Computed values

[PBE+D3(BJ)] W3S4Se2 (No. 8), two-dimensional crystal, 2-layer slab (remark: doubtful): electron affinity χ = 4.54 eV
[DFT-HSE06] AlGa2AsSb2 (No. 44), (010)-oriented surface, film thickness 4.2 Å: electron affinity χ = 3.57 eV
[DFT-PBEsol] zinc-blende cadmium sulfide (No. 216), (110)-oriented surface, film thickness 12.4 Å: electron affinity χ = 4.52 eV; vs observed: CdS (P63mc): electron affinity 4.5 eV (approximate value)
[DFT-r2SCAN] In3NPAs (P3m1), (11-20) surface, 4.0 Å film: electron affinity χ = 3.72 eV
[DFT-PBEsol] rutile SnO2 (P42/mnm), (100) surface, 4.8 Å film: electron affinity χ = 6.25 eV; vs observed: SnO2 (P42/mnm): electron affinity 4.3 eV
[DFT-PBEsol] Zn2MgCd3O6 (No. 157), (10-10)-oriented surface, film thickness 5.1 Å: electron affinity χ = 4.55 eV
[DFT-PBEsol] AlBN2 (No. 156), (11-20)-oriented surface, film thickness 5.7 Å: electron affinity χ = 2.79 eV
[DFT-PBE] SrTe2 (No. 205), (001)-oriented surface, film thickness 7.9 Å: electron affinity χ = 3.55 eV
[HSE06@PBE] InAs, (110) film, about 9 Å thick, with Sb for the outermost As: electron affinity χ = 3.55 eV
[DFT-PBEsol] GaSc2N3 (No. 139), (001)-oriented surface, film thickness 13.2 Å: electron affinity χ = 3.32 eV
[DFT-r2SCAN] alumina (Al2O3) (No. 60), (100)-oriented surface, film thickness 7.1 Å: electron affinity χ = 1.73 eV; vs observed: Al2O3 (phase not stated): electron affinity 1.35 eV
[DFT-r2SCAN] gold(III) oxide (Au2O3) (No. 43), (010)-oriented surface, film thickness 9.6 Å: electron affinity χ = 6.31 eV
[WC] Zn2CaP2 (No. 164), (11-20)-oriented surface, film thickness 6.0 Å: electron affinity χ = 3.48 eV
[HSE06@PBE] SnZrSSe3 (No. 8), two-dimensional crystal, 2-layer slab (remark: doubtful): electron affinity χ = 5.01 eV
[HSEsol] zinc oxide (ZnO), (110) surface slab, around 9 angstroms thick, outermost zinc swapped out for magnesium: electron affinity χ = 3.11 eV
[PBEsol+D3] InLiF4 (No. 60), (010)-oriented surface, film thickness 17.6 Å: electron affinity χ = 6.22 eV
[DFT-PBE] beta-silicon nitride, (0001)-oriented surface, film thickness 4.4 Å: electron affinity χ = 4.66 eV; vs observed: Si3N4 (amorphous): electron affinity 2 eV
[WC] magnesium titanate (MgTiO3), As substituting for O (As_O) in a sheet, on 1 of 18 sublattice sites (remark: doubtful): electron affinity χ = 3.18 eV
[HSE06@PBE] SnGeSe2 (P21/m), sheet, 1 layer (remark: doubtful): electron affinity χ = 3.10 eV
[DFT (LDA)] K2ClI (No. 166), (11-20)-oriented surface, film thickness 6.8 Å: electron affinity χ = 1.99 eV
[DFT (LDA)] rutile hafnium oxide, (110)-oriented surface, film thickness 13.5 Å: electron affinity χ = 4.10 eV; vs observed: HfO2 (phase not stated): electron affinity 2.5 eV
[DFT-HSE06] Sc2BiN3 (No. 71), (010)-oriented surface, film thickness 9.6 Å: electron affinity χ = 1.67 eV
[DFT-HSE06] AlGaN2 (No. 156), (11-20)-oriented surface, film thickness 9.4 Å: electron affinity χ = 3.00 eV
[DFT (LDA)] bismuth telluride (Bi2Te3) (No. 166), two-dimensional crystal, 1 monolayer: electron affinity χ = 4.60 eV; vs observed: Bi2Te3 (R-3m): electron affinity 5.2 eV
[DFT-PBEsol] GeBiSbTe4, sheet (remark: doubtful): electron affinity χ = 4.22 eV
[revPBE] KNaCl2 (No. 166), (11-20)-oriented surface, film thickness 8.5 Å: electron affinity χ = 1.52 eV
[PBE+D3] ZnCdMg2O4 (No. 38), (010)-oriented surface, film thickness 16.0 Å: electron affinity χ = 4.63 eV
[r²SCAN+rVV10] Al2GaN3 (No. 164), (11-20)-oriented surface, film thickness 8.7 Å: electron affinity χ = 4.02 eV
[DFT-PBEsol] scandium niobate (ScNbO4) (No. 88), (001)-oriented surface, film thickness 8.0 Å: electron affinity χ = 4.36 eV
[DFT (LDA)] hexagonal cadmium telluride, (10-10)-oriented surface, film thickness 8.1 Å: electron affinity χ = 4.19 eV; vs observed: CdTe (F-43m): electron affinity 4.28 eV
[HSE06@PBE] molybdenum diselenide (MoSe2), two-dimensional crystal: electron affinity χ = 3.48 eV
[DFT-PBE] orthorhombic ruthenium ditelluride, (010)-oriented surface, film thickness 16.0 Å: electron affinity χ = 4.47 eV